Computed values

## TlF in #198
optB86b-vdW results
volume: 21.4 Å³ per atom
lab value: TlF (Pma2): volume = 21.63 Å³/atom (diffraction)

## AgIO3 in #198
DFT (r2SCAN) results
volume: 16.3 Å³ per atom
lab value: AgIO3 (Pca21): volume = 15.94 Å³/atom (diffraction)

## AlAs in #55
r2SCAN+rVV10 results
volume: 23.2 Å³ per atom
lab value: AlAs (F-43m): volume = 22.67 Å³/atom (diffraction)

## Li14Si3O13 in #2
DFT (r2SCAN) results
volume: 9.1 Å³ per atom

## CaLiAs in #62
r2SCAN+rVV10 results
volume: 20.2 Å³ per atom

## BeBa3Se4 in #217
r2SCAN+rVV10 results
volume: 28.6 Å³ per atom

## AuPtF6 in #15
DFT (r2SCAN) results
volume: 14.2 Å³ per atom

## hexagonal Bi2Ge2Te5 in P-3m1
r2SCAN+D4 results
volume: 31.3 Å³ per atom

## Ag3TlO3 in #176
DFT (r2SCAN) results
volume: 15.4 Å³ per atom

## ReGeAs in P21/m
DFT (r2SCAN) results
volume: 16.2 Å³ per atom

## Nb3Fe3SbTe3 in #160
r2SCAN+rVV10 results
volume: 20.0 Å³ per atom

## FeMnO3 in #9
hybrid DFT (HSE06) results
volume: 10.1 Å³ per atom

## CuBi2PbO5 in #2
DFT (r2SCAN) results
volume: 17.4 Å³ per atom

## MnRhIr in P4/mmm
DFT (r2SCAN) results
volume: 13.7 Å³ per atom

## Ir2LuSi2 in #129
DFT (r2SCAN) results
volume: 16.2 Å³ per atom

## Na2TiN2 in P4/nmm
DFT (r2SCAN) results
volume: 12.2 Å³ per atom

## Mo2SeI2 in P1
DFT (r2SCAN) results
volume: 29.2 Å³ per atom

## Mn2TiN in #129
r2SCAN+rVV10 results
volume: 11.5 Å³ per atom

## Lu2EuO4 in #63
DFT (r2SCAN) results
volume: 13.9 Å³ per atom

## FeO2H in #29
DFT (r2SCAN) results
volume: 8.3 Å³ per atom
lab value: FeO2H (Cmc21): volume = 9.31 Å³/atom (diffraction)

## Mo3Rb2As3 in #187
r2SCAN+rVV10 results
volume: 25.9 Å³ per atom

## Sr2SbI in #194
DFT (r2SCAN) results
volume: 40.6 Å³ per atom

## PdO in #84
DFT (PBE) results
volume: 12.1 Å³ per atom
lab value: PdO (P42/mmc): volume = 12.23 Å³/atom (diffraction)

## Fe3Na7O10 in #12
r2SCAN+U results
volume: 10.9 Å³ per atom

## OsW2Nb in #131
DFT (r2SCAN) results
volume: 16.0 Å³ per atom

## Sr2FeInO5 in Ima2
r2SCAN+U results
volume: 14.8 Å³ per atom

## CrScH4 in #123
DFT (r2SCAN) results
volume: 7.8 Å³ per atom

## NaMn2AsTe in I41md
r2SCAN+rVV10 results
volume: 24.4 Å³ per atom

## Tl4SnSBr4 in Pm
r2SCAN+rVV10 results
volume: 29.9 Å³ per atom

## Ru6CeB3 in #174
DFT (r2SCAN) results
volume: 13.1 Å³ per atom

## NaB3CN2 in #38
DFT (r2SCAN) results
volume: 11.2 Å³ per atom

## MnCs2Cl4F2 in #139
r2SCAN+U+rVV10 results
volume: 26.3 Å³ per atom